compound & space group & system & method & remark & result & measured \\
\hline
tetragonal Au1 Cl6 Cs2 Na1 & I4/mmm, No. 139 & under biaxial strain of +2.4% in the (110) plane & GGA-PBE & - & orientationally averaged effective hole mass (harmonic average) 2.576 mₑ; strain energy Es 1.825 meV per atom; avg. in-plane stress (+ = tension) 0.518 GPa & - \\
Te-I & - & - & r²SCAN & without LO-TO splitting & highest-frequency Γ mode without LO–TO splitting 142 cm⁻¹ & highest zone-centre phonon 142 cm⁻¹ (Raman) \\